DFT results

Q: What does r²SCAN+D3(BJ)+SOC give for neutral antisite Al on the P sublattice in Ga4AlN4P in Imm2, orthorhombic (periodic cell with 50 atoms)?
A: The density of electronic states g(E) within roughly 0.4 eV on either side of the Fermi level is 0.080 states/eV per atom.

Task: estimate the SG4 result for Ga2Se2Te in I41md.
Answer: average volume per atom 28 Å3/atom
Measurements on Ga2Se2Te (I41md) find a volume of 28.26 Å³/atom (diffraction).

Task: estimate the N12-SX result for a Sr2PtH6(110) slab in Cmce, orthorhombic (film thickness 7.7 Å).
Answer: ionization potential 4.3 eV

Q: What does PET-MAD-S 1.6 (machine-learned potential) give for ordered Mg0.3Zn0.1Cd0.6S0.2Te0.8 in P1, triclinic?
A: The average volume per atom is 32 Å3/atom.